- Zr₃P₂S₃ (P6̄2m): PBEsol cell volume per atom 19.1 Å³ per atom
- Cu₂Ni (I4/mmm): PET-OMat-S (machine-learned potential) cell volume per atom 11.4 Å³ per atom
- InGaSSe (R3m), -3% [112̄0] uniaxial strain: MACE-MPA-0+D3(BJ) (machine-learned potential) strain-induced change in total energy 5.575 meV/atom, uniaxial stress σ (positive in tension) -2.311 GPa
- MgZnO2 (R-3m): revPBE+D3(BJ) conduction-band effective mass 0.29 m₀
- NbW₃S₃Se₅ (Cm), -1.5% [001] uniaxial strain: PBE+D3(BJ) cell volume per atom 19.1 Å³ per atom
- La₂Fe₄Si₃Sb (P4mm): PBE cell length a 4.101 Å, c lattice constant 10.30 Å
- Ta₅NbC₂N₄ (Cm), -1.5% [001] uniaxial strain: r²SCAN density of electronic states g(E) within roughly 0.4 eV on either side of the Fermi level 0.211 states/eV per atom, strain-induced change in total energy 3.657 meV/atom, uniaxial stress σ (positive in tension) -6.440 GPa
- Sb₂WO₆ (Aea2): PET-OMAD-S (machine-learned potential) cell volume per atom 13.5 Å³ per atom [expt.: Sb2WO6 (P-1): volume = 14.04 Å³/atom (295 K, diffraction)]
- lead zirconate (PbZrO₃) (Amm2): MACE-MPA-0 (machine-learned potential) cell volume per atom 15.3 Å³ per atom [expt.: volume = 14.36 Å³/atom (diffraction)]
- titanium monoselenide (TiSe) (P6₃/mmc): PET-OMAD-S (machine-learned potential) heat of formation -1.20 eV per atom [expt.: TiSe (phase not stated): formation enthalpy = -222 kJ/mol (298.15 K, provisional value, uncertainty 42 kJ/mol, phase homogeneity range uncertain, calorimetry)]
- K2FeCoSe4 (C2), +1.2% biaxial strain in the (001) plane: PBE cell volume per atom 28.0 Å³ per atom
- SnSSe, two-dimensional crystal: PBE wavenumber of the lowest-lying optical phonon at the Brillouin zone centre (negative if imaginary) -102.1 cm⁻¹
- Ge₅C₃ (Pmm2): PET-MAD-S 1.6 (machine-learned potential) compression modulus 133 GPa
- GeSiO4 (P-421m), +1.5% uniaxial strain along [001]: PBEsol strain-induced change in total energy 2.856 meV/atom, uniaxial stress σ (positive in tension) 7.219 GPa
- In₂GeSiO₇ (Cm): PBE0@PBE calculated Eg 4.77 eV
- perovskite RbVF₃: PBE+rVV10L calculated Eg 1.70 eV